Calculated properties

When Hf4C3N in Pm-3m is calculated with GGA-PBE, the volume is 12.4 Å³/atom. We ran rev-vdW-DF2 on a neutral S vacancy (site 1 of 2) in MnPS3 in C2/m (30-atom cell) and found that its net spin moment of the cell is 0.000 μB and its largest spin moment on one atom is 4.143 μB. When the (110) surface of CoCu2 in C2/m (9.4 Å film) is calculated with PET-OMat-S (machine-learned potential), the surface energy is 1.97 J/m2. We ran GGA-PBE on LuTaO4 in P2/c and found that its shortest distance between two atoms is 1.892 Å. When the neutral point defect Vac_C (site 4 of 4) in CaMgC4 in Cm (supercell size: 24 atoms) is calculated with GGA-PBE (remark: doubtful), the largest spin moment on one atom is 0.465 μB. We ran optB88-vdW on the neutral point defect Ge_Pd in full-Heusler LiPd2Ge (32-atom simulation cell, with respect to the elemental phases) (remark: doubtful: it includes the strain energy of another functional's geometry) and found that its formation energy is 1.67 eV. We ran GGA-PBE on ordered Sn0.5Ge0.5O2 in P-421m and found that its formation energy is -1.59 eV/atom. We ran GGA-PBE on rhombohedral CrCl3 in R-3 and found that its largest spin moment on one atom is 2.645 μB. Measurements on it find an ordered moment of 2.86 μB (single crystal, for Cr, 5.5 K, single-crystal neutron diffraction).